We ran PBE+U on Mn5InO7 (P63/mmc) and found that its net moment is 0.0 μB per atom. We ran r2SCAN on PdFe₃F₈ (P1) and found that its net moment is 0.0 μB per atom. When Tl₂CoCrF₇ (Imma) is calculated with PBE+U, the net moment is 0.3 μB per atom. When lithium nickelate (C2/m) is calculated with WC, the net moment is 0.2 μB per atom. When ReFePt₄Ga₂ (R3̄m) is calculated with PBEsol (remark: doubtful), the net moment is 0.3 μB per atom. When LaTiO₂Te (P4/mmm) is calculated with PBE, the net moment is 0.0 μB per atom. We ran PBE on MnFePtNi₉ (P4mm) (shear strain of +3.6% between the [110] and [001] directions) and found that its net moment is 1.0 μB per atom. When D019 Fe₃Sn (P6₃/mmc) (AFM, alternating (0001) planes) is calculated with AM05, the net moment is 0.0 μB per atom. In the lab, Fe3Sn (P63/mmc) shows a net moment of 1.7 μB/atom (at 2 K, by SQUID magnetometry, on a single crystal). When Ba₃FeN₃ (P6₃/m) (under biaxial strain of -4.5% in the (0001) plane) is calculated with LDA, the net moment is 0.0 μB per atom. We ran r2SCAN on K2SrNiN6O12 (Fm-3) and found that its net moment is 0.1 μB per atom. We ran r2SCAN+rVV10 on barium monoferrite (BaFe₂S₄) (biaxially strained by +2.4% in the (001) plane, cell otherwise fixed) and found that its net moment is 0.0 μB per atom. When Li₃Ni₃AgO₈ (R3̄m) is calculated with RPBE, the net moment is 0.2 μB per atom. When Fe3Co2Pt (P4/mmm) is calculated with PBE, the net moment is 2.0 μB per atom. When LaMn₂Co₃ (P6/mmm) is calculated with WC, the net moment is 1.1 μB per atom. When β-cupric pyrophosphate (under biaxial strain of +1% in the (100) plane) is calculated with PBE+U+D3(BJ) (remark: not the ground state), the net moment is 0.2 μB per atom. We ran r2SCAN on CdZnCrO4 (P4322) and found that its net moment is 0.3 μB per atom. When Cs2NaVO4 (P21/m) is calculated with PBE+U, the net moment is 0.0 μB per atom. We ran PBEsol on Mn₂FeNi₃ (Pmmm) (shear strain of +4.5% between the [010] and [100] directions) and found that its net moment is 1.9 μB per atom. When Co3Fe (Pm-3m) is calculated with SCAN, the net moment is 2.0 μB per atom. When Mn5Ge3 (P63/mcm) is calculated with AM05, the net moment is 1.7 μB per atom. Experimentally, it has a saturation moment per atom of 1.56 μB (D8_8, 0 K). When LiMgPdSn-type CrFeCoGa is calculated with r2SCAN, the net moment is 1.8 μB per atom. In experiments on CrFeCoGa (F-43m), the saturation moment per atom is 0.5175 μB (cubic quaternary Heusler, LiMgPdSn type, 8 K, magnetisation isotherm). We ran PBE on Y3Co8Sn4 (P63mc) and found that its net moment is 0.5 μB per atom. Experiment gives it a saturation moment per atom of 0.1693 μB (polycrystal, 2 K, isothermal magnetisation). When VPd₁₅Ga₂Al₂ (P4/mmm) is calculated with PBE, the net moment is 0.0 μB per atom. We ran vdW-DF on NiFe (P4/nmm) (under biaxial strain of +2% in the (110) plane) and found that its net moment is 1.6 μB per atom. Measurements on unstrained NiFe (alloy, Fm-3m) find a saturation moment per atom of 1.64 μB (magnetic induction).